Computed values

Q: What does rev-vdW-DF2 give for a sheet of Sb4Se3Te3 [P2/m] (2 layers)?
A: The EA is 4.94 eV.

Q: What does DFT (LDA) give for a sheet of CdCl2-type NiCl₂ (3 layers thick)?
A: The EA is 5.59 eV.

Q: What does HSEsol give for the point defect Si_B in a sheet of BN (with 25% silicon) (remark: doubtful)?
A: The EA is 3.25 eV.

Q: What does DFT-PBE give for zinc-blende AlP(110) (13.5 Å slab)?
A: The EA is 4.62 eV.

Q: What does rVV10 give for a sheet of Sn₃S₄Se₂ [C2/m] (1-layer)?
A: The EA is 5.33 eV.

Q: What does vdW-DF-cx give for a (100)-oriented surface of TiO₂(B) (11.8 Å slab)?
A: The EA is 4.72 eV.
In the lab, TiO2 (rutile, P42/mnm) shows an electron affinity of 4 eV.

Q: What does DFT-HSE06 give for a sheet of Hf₂ZrPtS₈?
A: The EA is 5.06 eV.

Task: estimate the DFT-r2SCAN result for a (110) film of AlN (around 11 Å in thickness).
Answer: EA 2.71 eV

Task: estimate the PBE+D3(BJ) result for a sheet of GaS.
Answer: EA 3.91 eV

Q: What does DFT-PBE give for a sheet of Zr₂S₂TeSe?
A: The EA is 5.10 eV.

Task: estimate the DFT-HSE06 result for a sheet of ZrSSe [P-3m1] (2 layers).
Answer: EA 4.97 eV

Task: estimate the DFT-r2SCAN result for Si₃C(112̄0) [P3m1] (8.4 Å slab).
Answer: EA 4.52 eV

Task: estimate the DFT-HSE06 result for a neutral Hf-on-Ti antisite in a sheet of HfTiS4 (36-atom cell).
Answer: EA 5.34 eV

Task: estimate the DFT-PBEsol result for Al₂GaP₂As(112̄0) [P3m1] (7.8 Å slab).
Answer: EA 4.36 eV

Task: estimate the revPBE result for a (100) film of GaAlO₃ (~12 Å thick, indexed on the ordered crystal's axes, outermost Al replaced by In).
Answer: EA 4.08 eV

Q: What does vdW-DF2 give for the (11-20) surface of CsNiCl3 [P63/mmc] (7.1 Å film)?
A: The EA is 4.24 eV.

Task: estimate the r2SCAN+rVV10 result for a sheet of ordered Hf₀.₇₅Zr₀.₂₅Se₂ [P2/m] (1-layer).
Answer: EA 5.06 eV

Task: estimate the PBE0@PBE result for α-LiAlO₂(112̄0) [R3̄m] (8.4 Å slab).
Answer: EA 1.61 eV

Task: estimate the HSE06@PBE result for InAl₂P₂As(112̄0) [P3m1] (4.0 Å slab).
Answer: EA 3.40 eV

Task: estimate the DFT (LDA) result for a sheet of 3R-WS2 [R3m] (3 layers) (remark: doubtful).
Answer: EA 3.98 eV

Q: What does PBE+D3(BJ) give for a sheet of Hf₃Se₅Te [R3] (1-layer)?
A: The EA is 4.88 eV.

Q: What does DFT-PBEsol give for α-quartz SiO₂(0001) (9.2 Å slab)?
A: The EA is 4.78 eV.
Experimentally, SiO2 (amorphous) has an electron affinity of 0.9 eV (300 K, approximate).

Task: estimate the PBE+D4 result for a sheet of γ-InSe [R3m] (2 layers).
Answer: EA 4.62 eV
In experiments on InSe (layered, R3m), the electron affinity is 4.45 eV (few layers).

Task: estimate the PBE0@PBE result for α-GeTe(112̄0) [R3m] (4.2 Å slab).
Answer: EA 3.51 eV
Experiment gives GeTe (R3m) an electron affinity of 4.2 eV (2e+20 carriers per cm³, from Al-Al2O3-GeTe junction, tunnelling).

Task: estimate the DFT-PBEsol result for the (010) surface of SrCaZn4P4 [C2/m] (6.0 Å film).
Answer: EA 3.33 eV

Task: estimate the DFT-PBE result for the (100) surface of ZrTiO4 [I-4m2] (3.9 Å film).
Answer: EA 3.61 eV

Task: estimate the DFT (LDA) result for a sheet of WMoS₂Te₂ [Cm] (2 layers thick).
Answer: EA 3.93 eV

Task: estimate the DFT-PBEsol result for ordered Hf₀.₅Zr₀.₅O₂(010) [Pc] (15.1 Å slab).
Answer: EA 3.57 eV

Task: estimate the DFT-PBE result for HfPtGe₂(100) [Pmn2₁] (3.9 Å slab).
Answer: EA 4.07 eV

Task: estimate the r2SCAN+D3(BJ) result for β-LiAsSe₂(010) (10.8 Å slab).
Answer: EA 4.38 eV

Task: estimate the DFT (LDA) result for a (10-10) film of GaAl₅N₆ (~9 Å thick ({11-20} of the parent hexagonal lattice)).
Answer: EA 3.32 eV

Task: estimate the HSE06@PBE result for a sheet of PtPdSe₂S₂ [Pc] (2 layers thick).
Answer: EA 4.38 eV